{"compound": "NiCoTa₄", "space_group": "No. 67", "system": "1 + 1 superlattice", "method": "DFT (LDA)", "calculated band gap [eV]": 0.00}
{"compound": "B19 AuTi martensite", "method": "WC", "calculated band gap [eV]": 0.00}
{"compound": "MoNbB₄", "space_group": "No. 191", "system": "1 + 1 superlattice", "method": "DFT-HSE06", "calculated band gap [eV]": 0.00}
{"compound": "CuScCaSe₃", "space_group": "No. 11", "method": "r2SCANh", "calculated band gap [eV]": 1.27}
{"compound": "Fe4CoIr7", "space_group": "Cmmm", "method": "HSEsol", "remark": "not the ground state", "calculated band gap [eV]": 0.00}
{"compound": "AuMnS2", "space_group": "P2/c", "method": "PBEsol+DMFT", "calculated band gap [eV]": 0.00}
{"compound": "WNi3", "space_group": "P4/mmm", "method": "LDA (VWN)", "calculated band gap [eV]": 0.00}
{"compound": "WVB₄", "space_group": "No. 47", "system": "1 + 1 superlattice", "method": "DFT-HSE06", "calculated band gap [eV]": 0.00}
{"compound": "NbTi", "space_group": "No. 164", "system": "4 + 4 superlattice", "method": "DFT-HSE06", "calculated band gap [eV]": 0.00}
{"compound": "CsRbAgCuTe2", "space_group": "P-6m2", "system": "2 + 2 superlattice", "method": "DFT-PBEsol", "calculated band gap [eV]": 0.38}
{"compound": "Al₂Se₃", "space_group": "No. 44", "method": "B3PW91", "calculated band gap [eV]": 2.85, "measured": "Al2Se3 (wurtzite, P63mc): band gap 3.1 eV (298 K)"}
{"compound": "PtRuMo₂Si₂", "space_group": "No. 14", "system": "2 + 2 superlattice", "method": "HISS", "remark": "doubtful: the cell isn't fully relaxed", "calculated band gap [eV]": 0.00}
{"compound": "TaS₂", "system": "two-dimensional crystal, two layers, turned 180°, S over Ta", "method": "LDA (VWN)", "calculated band gap [eV]": 0.00}
{"compound": "IrRu₂Zr₃", "space_group": "No. 123", "method": "DFT-HSE06", "calculated band gap [eV]": 0.00}
{"compound": "Cu₃CoCd₂Mg₂", "space_group": "No. 99", "system": "1 + 1 superlattice", "method": "HSEsol", "calculated band gap [eV]": 0.00}
{"compound": "RbO", "space_group": "No. 64", "method": "PBE0", "calculated band gap [eV]": 4.42}
{"compound": "SrGeN", "space_group": "No. 129", "method": "DFT-HSE06", "calculated band gap [eV]": 0.00}
{"compound": "CuAg", "space_group": "No. 65", "method": "DFT-PBEsol", "calculated band gap [eV]": 0.00}
{"compound": "Al₂MgSe₄", "space_group": "No. 111", "method": "DFT-PBEsol", "calculated band gap [eV]": 2.02}
{"compound": "Sn₄MnOs", "space_group": "No. 97", "method": "PBEsol+DMFT", "calculated band gap [eV]": 0.00}
{"compound": "MnTi₂", "space_group": "No. 139", "method": "DFT-r2SCAN", "calculated band gap [eV]": 0.00}
{"compound": "Ni₂B", "space_group": "No. 194", "method": "v2-sregTM", "calculated band gap [eV]": 0.00, "measured": "Ni2B (I4/mcm): band gap 0 eV (metallic, no gap)"}
{"compound": "UAsS", "space_group": "P4/nmm", "method": "PBEsol+SOC", "remark": "doubtful", "calculated band gap [eV]": 0.00, "measured": "band gap 0 eV (a metal, no gap)"}
{"compound": "Mo2Ni3Pt3", "space_group": "R-3m", "system": "1 + 1 superlattice", "method": "PBEsol+DMFT", "calculated band gap [eV]": 0.00}
{"compound": "TaSe₂", "system": "two-dimensional crystal", "method": "HSEsol", "calculated band gap [eV]": 0.00}
{"compound": "CdCuNiY", "space_group": "No. 160", "method": "WC", "calculated band gap [eV]": 0.00}
{"compound": "LaRuIrAsSi", "space_group": "P4mm", "system": "1 + 1 superlattice", "method": "DFT-HSE06", "calculated band gap [eV]": 0.00}
{"compound": "ordered Hf₀.₅Ti₀.₅Br₁.₅Cl₁.₅", "space_group": "No. 157", "system": "1 + 1 superlattice", "method": "HSE06+D3(BJ)", "remark": "doubtful", "calculated band gap [eV]": 1.46}
{"compound": "InFeCrY₂", "space_group": "No. 47", "system": "1 + 1 superlattice", "method": "DFT-HSE06", "calculated band gap [eV]": 0.00}
{"compound": "AsTeS₂", "space_group": "No. 1", "method": "PBEsol+D3", "calculated band gap [eV]": 0.63}
{"compound": "ordered HfTa₀.₅Nb₀.₅Mn₂", "space_group": "No. 123", "system": "1 + 1 superlattice", "method": "DFT (LDA)", "calculated band gap [eV]": 0.00}
{"compound": "GaAu₃Se₄", "space_group": "No. 121", "method": "DFT-HSE06", "calculated band gap [eV]": 0.00}